DFT results

the HfPdSi(001) surface [Pnma] (film thickness 11.4 Å) was studied in DFT (PBE), where its work function φ equals 3.85 eV.

A slab cut parallel to the (101) plane of PtPd (≈14-Å-thick layer, film plane {111} in the underlying cubic frame, outermost Pt exchanged for Co) was studied in DFT (PBEsol), where its work function φ equals 5.05 eV.

The (100) surface of LaNiSi [I41md] (10.5 Å film) was studied in RPBE, where its work function φ equals 3.25 eV.

Within DFT (PBEsol), a slab cut parallel to the (001) plane of iron monoboride (~8 Å thick) is found to have a work function φ of 4.84 eV.

the ruthenium diboride(100) surface [Pmmn] (film thickness 5.7 Å) was studied in optB88-vdW, where its work function φ equals 5.27 eV.

A slab cut parallel to the (100) plane of ordered PtGe0.5Si0.5 (~10 Å slab cut parallel to {110} of the tetragonal parent structure, with Ti occupying the outermost Ge sites) was studied in r2SCAN+rVV10, where its work function φ equals 4.56 eV.

Within DFT (PBEsol), the C11b TaNi2(001) surface (film thickness 7.8 Å) is found to have a work function φ of 5.13 eV.

the HfVN2(11-20) surface [P-6m2] (film thickness 7.1 Å) was studied in DFT (r2SCAN), where its work function φ equals 2.74 eV.

The (010) surface of PdSe2 [Pa-3] (9.4 Å film) was studied in DFT (PBE), where its work function φ equals 4.85 eV. Experiment gives PdSe2 (puckered pentagonal layered, Pbca) a work function of 4.88 eV (film, 20 layers, Kelvin probe force microscopy).

The (10-10) surface of TaN [P-62m] (16.6 Å film) was studied in DFT (PBE), where its work function φ equals 4.38 eV. In the lab, TaN (phase not stated) shows a work function of 4.3 eV (film, approximate, gate metal).

Within DFT (PBEsol), the PtNiAl3(11-20) surface [P3m1] (film thickness 8.3 Å) is found to have a work function φ of 4.57 eV.

A (10-10) film of MoP (about 14 Å thick, with As for the outermost P) was studied in DFT (PBE), where its work function φ equals 4.60 eV.

the VW2Si6(001) surface [Fmmm] (film thickness 6.8 Å) was studied in RPBE, where its work function φ equals 4.34 eV.

Within PBE+D3(BJ), the MgIn3(100) surface [I4/mmm] (film thickness 9.2 Å) is found to have a work function φ of 3.96 eV.

Within DFT (r2SCAN), the LaNi2Ge2(100) surface [I4/mmm] (film thickness 8.3 Å) is found to have a work function φ of 3.95 eV.

A freestanding sheet of vanadium(III) chloride was studied in DFT (PBEsol), where its work function φ equals 5.71 eV.